Simulation summary

* MnNi3Ga2 (space group P-3m1): PBEsol (remark: without LO-TO splitting) highest zone-center phonon 261 cm⁻¹
* NiNbV2 (space group P4/mmm, No. 123): r2SCAN volume 13.8 Å³ per atom
* CaSrO4 (space group C2/m, No. 12): r2SCAN+D3(BJ) static dielectric constant 11.4
* Mg2TeSe (space group P4/mmm, No. 123): r2SCAN mean electronic relative permittivity 6.629, long-wavelength refractive index (mean over directions) 2.575
* YCoSi (space group P4/nmm): r2SCAN (remark: without LO-TO splitting) highest zone-center phonon 370 cm⁻¹
* Al4GaInPd4 (space group C2/m, No. 12), uniaxial strain ε = -1% along [001]: PBEsol (remark: without LO-TO splitting) highest zone-center phonon 335 cm⁻¹
* WMoO5 (space group I4mm, No. 107): r2SCAN volume 17.6 Å³ per atom
* In7N3Sb4 (space group R3, No. 146), at 2 GPa: LDA density of states within about 0.4 eV of the Fermi level 0.201 states/eV per atom
* AuRb3I2 (space group Immm, No. 71): LDA formation energy -1.17 eV per atom
* CdPbAg2Cl6 (space group R3, No. 146): r2SCAN electron effective mass 0.77 electron masses
* Sn4InCo (space group P4/mmm, No. 123): PET-OMat-S (machine-learned potential) formation energy 0.03 eV per atom
* BiMgBaF (space group P4/nmm, No. 129), (001) plane strained biaxially by -2%: r2SCAN+D3(BJ) energy relative to the unstrained cell 4.830 meV/atom, mean in-plane stress, positive in tension -1.502 GPa
* Sn2CGe (space group P63mc, No. 186), (10-10) plane strained biaxially by -2.4%: r2SCAN+SOC volume 21.3 Å³ per atom
* Ti2CuGe (space group P4/mmm), +1% biaxial strain in the (001) plane: HSE06 density of states within about 0.2 eV of the Fermi level 0.689 states/eV per atom, mean Fermi velocity 3.325 10⁵ m/s, energy relative to the unstrained cell 1.670 meV/atom, mean in-plane stress, positive in tension 1.613 GPa
* Sr2LaTaO6 (space group R-3), on the lattice of Ca2LaTaO6: HSE06 mean distance to the nearest neighbour 2.100 Å, mean distance from the Sr site to its 6 nearest neighbours 2.599 Å
* zinc-blende cadmium(II) selenide (space group F-43m, No. 216): PET-OMAD-S (machine-learned potential) volume 28.1 Å³ per atom; vs observed: CdSe (P63mc): volume 28.05 Å³/atom (diffraction)
* InScNa2Cl6 (space group R3, No. 146): PBEsol bulk modulus 20 GPa
* Si7C (space group P-4m2, No. 115), at 5 GPa: PBEsol+D3(BJ) density of states within about 0.2 eV of the Fermi level 0.058 states/eV per atom
* In5N2PSbAs (space group Cm, No. 8): HSE06 density of states within about 0.4 eV of the Fermi level 0.054 states/eV per atom, energy of mixing from In5N2PAs2 and In5N2PSb2 in the Cm structure 0.271 meV/atom
* SrZrO3 (strontium zirconium oxide) (space group R3c, No. 161), keeping the CaZrO3 lattice: HSE06 computed smallest direct gap 5.794 eV
* Sc3GeSe2 (space group Immm, No. 71), +3% strain along [100], no Poisson relaxation: PBEsol density of states within about 0.2 eV of the Fermi level 0.342 states/eV per atom, energy relative to the unstrained cell 8.116 meV/atom, uniaxial stress, positive in tension 4.174 GPa
* CdZnGeSiAs4 (space group I-4, No. 82): r2SCAN density of states within about 0.4 eV of the Fermi level 0.107 states/eV per atom, highest zone-centre vibration of the computed cell 388.9 cm⁻¹, energy of mixing from Zn2GeSiAs4 and Cd2GeSiAs4 in the I-42m structure 7.508 meV/atom
* SnSi3 (space group P-4m2, No. 115), uniaxial strain ε = +3% along [100]: r2SCAN computed band gap 0.34 eV
* AsH (space group Ama2, No. 40): r2SCAN+D3(BJ) volume 16.7 Å³ per atom
* AgGeSeS2 (space group C2/m), +3% biaxial strain in the (001) plane, other dimensions held: LDA density of states within about 0.2 eV of the Fermi level 0.622 states/eV per atom
* CrB-type vanadium monoboride: AM05 volume 8.9 Å³ per atom; vs observed: volume 9.16 Å³/atom (295 K, diffraction)
* NiCrBaAs2 (space group I-4m2, No. 119), at 4 GPa: r2SCAN (remark: doubtful; without LO-TO splitting) highest zone-center phonon 304 cm⁻¹
* ZnCuAuPd (space group Pmmm, No. 47): rev-vdW-DF2 formation energy -0.30 eV per atom
* ZnPb3Se2Te2 (space group R3m, No. 160): OFR2 computed band gap 0.39 eV
* Ga2Mg (space group P6/mmm, No. 191): PET-OMat-S (machine-learned potential) lowest optical phonon at the zone centre (negative if imaginary) 65.68 cm⁻¹
* Cu3Ru (space group P-6m2, No. 187): HISS+SOC computed band gap 0.00 eV
* WRu3Co2 (space group P-6m2): PBEsol volume 12.9 Å³ per atom